| Formula | Symmetry | System | Method | Volume per atom [Å³/atom] | experimental value |
|---|---|---|---|---|---|
| Al3O14SbSi2Sr3 | No. 150 | - | CHGNet 0.3.0+D3(BJ) (machine-learned potential) | 12.8 | - |
| Ge2Ru4Si2TaZr2 | No. 71 | - | PET-OMAD-S (machine-learned potential) | 15.4 | - |
| BiInSe2 | No. 160 | - | LDA | 27.4 | - |
| CdS3SeZn3 | No. 160 | - | SevenNet-0 (machine-learned potential) | 18.3 | - |
| KNa2YCl6 | R3 | -3% biaxial strain in the (0001) plane | HSE06 | 27.9 | - |
| CdNa6Sn2 | No. 12 | -1% (100) biaxial strain | PBEsol | 28.0 | - |
| AlAsIn2P2 | No. 8 | - | MACE-MPA-0 (machine-learned potential) | 25.3 | - |
| BrC2CsN2Pd | No. 139 | P = 2 GPa | LDA | 21.7 | - |
| Cs2GaI6In | No. 123 | - | PBEsol | 41.1 | - |
| HfPdCo | I4mm | - | BEEF-vdW | 16.0 | - |
| AlGa4Ir | No. 140 | - | r2SCAN | 16.6 | - |
| C2H5O3Re | No. 14 | P = 6 GPa | r²SCAN+D3(BJ) | 8.4 | C2H5O3Re (P21/c) at ambient pressure: volume 11.16 Å³/atom (150 K, diffraction) |
| Co2Pd3 | No. 65 | - | PBEsol | 13.2 | - |
| Cd3STe4Zn2 | No. 160 | - | Stillinger-Weber (force field) | 29.5 | - |
| Au4Mg3Nb | No. 123 | -1% (001) biaxial strain | HSE06 | 17.4 | - |
| Se3V2 | No. 167 | - | mBEEF | 18.4 | - |
| Co2Cu3Pt2 | No. 12 | - | PET-OMat-S (machine-learned potential) | 12.9 | - |
| Rb2SbScSe4 | No. 10 | - | vdW-DF-cx | 29.0 | - |
| Ga7Ti3 | No. 12 | - | SG4 | 15.2 | - |
| As2In5N3 | No. 160 | - | PET-OMat-S (machine-learned potential) | 20.8 | - |
| C10H20N6NiO8S2 | No. 2 | P = 2 GPa | r²SCAN+D3(BJ) | 8.3 | C10H20N6NiO8S2 (P-1) at ambient pressure: volume 9.36 Å³/atom (293 K, diffraction) |
| β-CoGa | - | - | SCAN | 11.4 | volume 11.92 Å³/atom (diffraction) |
| MgPdNiIn | F-43m | - | LDA | 14.8 | - |
| CdZn3S4 | I-42m | - | HSE06 | 21.1 | - |
| Co4Cu4Ru | No. 139 | - | SevenNet-l3i5 (machine-learned potential) | 11.6 | - |
| HfTaSe3Te | P3m1 | - | LDA | 22.8 | - |
| Ge2H6O2S | No. 63 | under uniaxial strain of -2.25% in the [010] direction | HSE06+D3 | 14.3 | - |
| C4H2N10O7 | No. 7 | P = 1.5 GPa | PET-OMAD-S+D3(BJ) (machine-learned potential) | 9.9 | C4H2N10O7 (Pc) at ambient pressure: volume 10.80 Å³/atom (173 K, diffraction) |
| CuNi5 | No. 187 | - | MEAM (force field) | 11.1 | - |
| CSe2Sn6 | No. 12 | - | r2SCAN | 25.1 | - |
| Au2S4SnZn | No. 112 | - | MACE-MPA-0 (machine-learned potential) | 23.1 | - |
| CoCsH6Zn | No. 149 | P = 3 GPa | PBEsol | 11.1 | - |